With rev-vdW-DF2, we obtain for Pt8Ag in I4/mmm, #139 an electronic density of states near the Fermi level (within about 0.4 eV) of 1.404 states/eV per atom.
Calculations on Au2InBi2Sb in P-4m2, #115 with PBEsol yield an electronic density of states near the Fermi level (within about 0.4 eV) of 0.428 states/eV per atom and a maximum zone-centre vibrational frequency of the computational cell of 121.2 1/cm.
With r2SCAN, we obtain for wurtzite InAs in P63mc, #186 (-1.6% uniaxial strain along [0001]) a volume of 28.2 Å³ per atom. Experiment gives unstrained InAs (F-43m) a volume of 27.79 Å³/atom (diffraction).
With LDA, we obtain for BeCdSn2P4 in I-4, #82 an orientationally averaged effective hole mass (harmonic average) of 0.175 m₀.
Calculations on Na3Li3TePo2 in Imm2, #44 (+0.75% uniaxial strain along [001]) with SCAN yield a volume of 29.1 Å³ per atom.
Calculations on Mg2Zn3S4Te in R3m, #160 (+1.5% biaxial strain in the (0001) plane) with GW (G0W0 from r2SCAN) yield a calculated lowest direct band-gap energy E_dir of 1.787 eV.
Calculations on W2AlGaS8 in Cm, #8 with r2SCAN+SOC yield a heat of formation of -0.69 eV atom⁻¹.
With HSE03, we obtain for NbIrAgPt in Pmmm, #47 an electronic density of states near the Fermi level (within about 0.2 eV) of 0.827 states/eV per atom and a Fermi-surface average of v_F of 3.520 10⁵ m/s.
Calculations on AuZn in Pmma, #51 (on the lattice of AuAg) with HSE06 yield a calculated band-gap energy of 0.00 eV. When unstrained AuZn (CsCl type, Pm-3m) is measured, the band gap is 0 eV (a metal, no gap).
With HSE06, we obtain for CuZnBi in F-43m, #216 a calculated band-gap energy of 0.00 eV.
With mBEEF, we obtain for La2FeNiO6 in R-3, #148 a volume of 11.5 Å³ per atom.
Calculations on MoRh3Ga2 in P4/mmm, #123 with PBEsol yield a volume of 13.7 Å³ per atom.